crystal  space group  system  measured  theory  remark  result
GeSe2  I-42d  +4.5% uniaxial strain along [001]  -  DFT-LDA  doubtful: it relaxed to a cell whose proportions differ from the given one's by over 8%  cell volume per atom 24.8 Å^3/atom
PdNiSi2  P21/m  +1.5% biaxial strain in the (001) plane  -  WC  -  cell volume per atom 13.7 Å^3/atom
SnHf5N8  F-43m  -  -  PET-OMat-S (machine-learned potential)  -  aggregate compressional wave velocity V$_P$ 5.596 km s⁻¹; aggregate shear-wave velocity V$_S$ 2.930 km s⁻¹; elastic-constant Debye temperature T$_D$ 411.2 K
rock-salt YSe  Fm-3m  -  a = 5.701 Å (powder X-ray diffraction)  DFT (PBEsol)  -  a 5.691 Å; ρ 6.049 g/cm³; mean NN distance 2.846 Å
Co$_2$RhIr  Cm  under uniaxial strain of -2% in the [010] direction  -  WC  -  total magnetic moment per atom 0.56 μB per atom
MgCo$_4$Ge  P$\bar{6}$m2  -  -  SevenNet-l3i5 (machine-learned potential)  -  lowest optical phonon frequency at Γ (imaginary shown as negative) -96.01 1/cm
wurtzite GaN  P63mc  -  formation enthalpy -160 kJ/mol, or -0.85 eV/atom  PET-MAD-S 1.6+D3(BJ) (machine-learned potential)  -  enthalpy of formation -0.73 eV per atom
Mn2Cu2GeSb  Pmm2  -  -  DFT (PBEsol)  -  density of states N(E) averaged over approximately E$_F$ ± 0.2 eV 0.618 states/eV per atom; degree of spin polarisation around E$_F$ -3.92 %; largest atomic spin magnetic moment 3.011 μB
Cr$_2$Mo$_2$CN$_3$  P$\bar{6}$m2  P$\bar{6}$m2 ordering, 20% unlike pairs  -  MACE-MPA-0 (machine-learned potential)  -  cell volume per atom 9.3 Å^3/atom
Zr$_2$PbSrO$_6$  Pmm2  (010) plane strained biaxially by +1.6%  -  DFT (PBE)  doubtful  average electron effective mass 1.30 m₀
ordered Ga$_{0.75}$Al$_{0.25}$N  P3m1  (10$\bar{1}$0) plane strained biaxially by -0.5%  -  PET-OMat-S (machine-learned potential)  -  cell volume per atom 11.4 Å^3/atom
NiAs-type SnCu  P63/mmc  +1.5% uniaxial strain along [0001]  unstrained SnCu (P63/mmc): volume 19.33 Å³/atom (diffraction)  DFT (PBE)  -  cell volume per atom 19.5 Å^3/atom